Computed values

rutile-type CaBr<sub>2</sub> was studied in HSE06@PBE, where its calculated band gap equals 5.82 eV. 3R-MoS<sub>2</sub> (+0.75% biaxial strain in the (0001) plane) was studied in SevenNet-l3i5+D3(BJ) (machine-learned potential) (remark: without LO-TO splitting), where its top optical phonon equals 456 cm-1. When unstrained MoS2 (P63/mmc) is measured, the highest zone-centre phonon is 470 cm⁻¹ (300 K, infrared reflectivity). Eu2 P2 Zn1 (Cmc2<sub>1</sub>) was studied in PBE+U, where its largest spin moment on one atom equals 6.730 μB. Within MACE-MPA-0 (machine-learned potential), Cd1 Hg8 Mg1 Se10 (P3m1) is found to have an energy of formation of -0.36 eV/atom. Ba2 O6 Ru1 Ti1 (Fm-3m) was studied in AM05, where its calculated band gap equals 0.00 eV. Within r2SCAN+rVV10, Be1 Pb1 S2 (P3m1) is found to have a mean electron mass of 0.50 m_e. C1 N2 Nb3 (R32) was studied in MACE-MPA-0 (machine-learned potential), where its bulk modulus equals 340 GPa. Within MACE-MPA-0 (machine-learned potential), L12 Fe3Pt (Pm-3m) (-1.2% biaxial strain in the (001) plane) is found to have a volume of 13.0 Å³/atom. As measured, unstrained Fe3Pt (Pm-3m) has a volume of 14.49 Å³/atom (diffraction). Br3 Cs2 I3 Sn1 (Fmm2) (+2.4% biaxial strain in the (100) plane, other dimensions held) was studied in HSE06@PBE, where its calculated smallest direct gap equals 1.442 eV. When unstrained Br3 Cs2 I3 Sn1 (cubic, Fm-3m) is measured, the band gap is 1.43 eV. C1 Ru2 Si1 (P2<sub>1</sub>) was studied in DFT-PBEsol, where its mean distance from the C site to its 13 nearest neighbours equals 2.659 Å. Hf2NS (P4/mmm) was studied in PET-MAD-S 1.6 (machine-learned potential), where its energy of formation equals -1.29 eV/atom. Y2CoGa8 (P4/mmm) was studied in DFT (LDA) (remark: doubtful: it includes the strain energy of another functional's geometry), where its energy of formation equals -0.54 eV/atom. Mn1 O1 Te1 Zn1 (P3m1) (-2% biaxial strain in the (0001) plane) was studied in DFT-PBE, where its volume equals 20.2 Å³/atom. Within PET-OMat-S+D3(BJ) (machine-learned potential), wurtzite AlP (P63mc) (+2% uniaxial strain along [1-100]) is found to have a volume of 20.5 Å³/atom. RuNi3Si8 (R-3m) was studied in MACE-MPA-0 (machine-learned potential) (remark: without LO-TO splitting), where its top optical phonon equals 338 cm-1. Within SevenNet-l3i5+D3(BJ) (machine-learned potential), rock-salt SrTe (Fm-3m) is found to have an energy of formation of -1.77 eV/atom.